{"formula": "InAl5As3P3", "sg": "P3m1", "case": "-3% biaxial strain in the (0001) plane", "xc": "WC", "theoretical minimum direct band gap [eV]": 0.976}
{"formula": "dihafnium nitride", "sg": "I4₁/amd, no. 141", "xc": "WC", "density of electronic states g(E) within roughly 0.2 eV on either side of the Fermi level [states/eV per atom]": 0.416}
{"formula": "InGa₂AlSb₄", "sg": "R3m, no. 160", "xc": "SevenNet-0 (machine-learned potential)", "lowest ω_opt(Γ) (< 0 if imaginary) [cm-1]": 31.09}
{"formula": "Rb2TiBr4Cl2", "sg": "I4/mmm", "xc": "DFT-PBEsol", "theoretical minimum direct band gap [eV]": 1.405}
{"formula": "CsKRb₂Mg₄Sb₄", "sg": "I4mm, no. 107", "xc": "vdW-DF3-opt1", "heat of formation [eV/atom]": -0.7}
{"formula": "RbCO₃", "sg": "R-3c, no. 167", "xc": "SevenNet-l3i5 (machine-learned potential)", "single-crystal elastic constant C44 [GPa]": 8.13, "Poisson's ratio (Voigt–Reuss–Hill average)": 0.360, "aggregate compressional wave velocity V_P [km/s]": 3.343, "transverse acoustic velocity v_T in polycrystalline form [km/s]": 1.565, "Debye temperature from elastic constants [K]": 189.0}
{"formula": "AgAlSe2", "sg": "P-4m2", "experiment": "AgAlSe2 (I-42d): band gap 2.5 eV", "xc": "PBEsol+D3(BJ)", "theoretical energy band gap [eV]": 0.7}
{"formula": "Fe₅Pt", "sg": "Cmmm, no. 65", "xc": "TM", "total magnetic moment per atom [Bohr magnetons per atom]": 2.3}
{"formula": "KTlO₂", "sg": "P-3m1, no. 164", "xc": "DFT-HSE06", "theoretical energy band gap [eV]": 2.1}
{"formula": "CsZnI₃", "sg": "Cmc2₁, no. 36", "case": "P = 6 GPa", "xc": "MS-B86bl", "theoretical energy band gap [eV]": 2.9}
{"formula": "VRuPt2", "sg": "P4/mmm", "xc": "AM05", "density of electronic states g(E) within roughly 0.4 eV on either side of the Fermi level [states/eV per atom]": 1.023, "spin polarization near the Fermi level [%]": 18.29, "maximum site-projected spin moment [Bohr magnetons]": 0.382}
{"formula": "Al3Ga2N4As", "sg": "R3m", "xc": "SOGGA11", "density of electronic states g(E) within roughly 0.2 eV on either side of the Fermi level [states/eV per atom]": 0.093}